Q: What does r2SCAN give for TiNb₄C₄ (C2/m)?
A: The ΔE_f is -0.77 eV/atom.

Task: estimate the r2SCAN+rVV10 result for BeIn₂Se₄ (I4̄).
Answer: magnetic moment per atom 0.00 Bohr magnetons per atom

Task: estimate the r2SCAN result for HfTeO5 (C2/c).
Answer: ion-clamped dielectric constant (r²SCAN) 4.12

Task: estimate the optB86b-vdW result for Hg₂Tl₂Te (R3̄m).
Answer: V/N 31.2 Å3/atom

Task: estimate the HSE06 result for Cd₂Sb₂O₇ (cadmium pyroantimonate) (Imma).
Answer: magnetic moment per atom 0.00 Bohr magnetons per atom

Q: What does r2SCAN give for the Fe₆AlGe (312) surface (P4/mmm)?
A: The surface energy σ is 2.16 J/m2.

Q: What does r2SCAN+rVV10 give for YTe₂ (P4/nmm)?
A: The ΔE_f is -1.38 eV/atom.

Q: What does r2SCAN give for HoY₃ (P6₃/mmc)?
A: The bulk modulus K is 41 GPa.

Task: estimate the r2SCAN+rVV10 result for Sr₂Al₂SiO₇ (P4̄2₁m).
Answer: ρ_calc 3.84 g/cc and atomisation energy per atom 6.35 eV/atom

Task: estimate the r2SCAN result for the ErMoC₂ (101) surface (Pnma).
Answer: r2SCAN-calculated hydrogen adsorption energy ΔE_H -1.20 eV

Task: estimate the QSGW with the vertex result for antifluorite dimagnesium silicide.
Answer: QP energy gap at the vertex-corrected QSGW level 0.69 eV and smallest direct gap in vertex-corrected quasiparticle self-consistent GW 2.54 eV
As measured, Mg2Si (Fm-3m) has a band gap of 0.77 eV (cubic) and a smallest direct gap of 2.17 eV (roughly, at 77 K, by reflectivity).

Q: What does r2SCAN give for the Li₃V₆O₁₆ (001) surface (Pm)?
A: The surface energy σ is 0.52 J/m2.

Q: What does r2SCAN+U, scaled to measurement give for Mg₂NF (I4₁/amd)?
A: The r²SCAN+U emission energy E_em of Mn²⁺ is 1.83 eV.

Task: estimate the derived from HSE06, and from the study of doping limits (r2SCAN, against HSE06's band edges) result for TiSnO₄ (Pmn2₁).
Answer: Fermi energy range ΔE_F between the two doping limits 2.41 eV

Q: What does HSE06 give for RbIn3O5 (Pnma)?
A: The magnetic moment per atom is 0.00 Bohr magnetons per atom.

Task: estimate the r2SCAN result for the Fe₃Ir₂ (001) surface (C2/m).
Answer: work function φ 4.26 eV

Q: What does r2SCAN give for the (11-20) surface of YSb3Te6 (R3m)?
A: The surface energy σ is 0.45 J/m2.

Q: What does r2SCANh give for a neutral missing S atom in KIrS₂ (R3̄m) (S-rich)?
A: The formation energy is 3.42 eV.

Q: What does r2SCAN give for the (10-11) surface of Na2AgIn2 (R-3m)?
A: The surface energy σ is 0.34 J/m2.

Q: What does r2SCAN give for Pd₃Au₂ (P2₁/m) (remark: the magnetic order is undecided)?
A: The largest atom-resolved magnetic moment is 0.16 μ_B, the μ_0M_s is 0.06 T, the spin polarization ratio at the Fermi energy (absolute value) is 56 % and the magnetic energy difference ΔE = E_other − E_FM (lowest-energy other order) is 1 meV per magnetic atom.

Q: What does r2SCAN give for Hf₂ZrGeO₈ (I4̄2m)?
A: The magnetic moment per atom is 0.00 Bohr magnetons per atom.

Task: estimate the HSE06 result for Ba(ClO₃)₂ (barium chlorate) (Fdd2).
Answer: V/N 17.3 Å3/atom

Q: What does r2SCAN give for SrS₃ (strontium trisulfide) (Aea2)?
A: The V/N is 25.2 Å3/atom.

Task: estimate the r2SCAN result for the Cd₂UO₅ (100) surface (C2/c).
Answer: ionisation energy 6.35 eV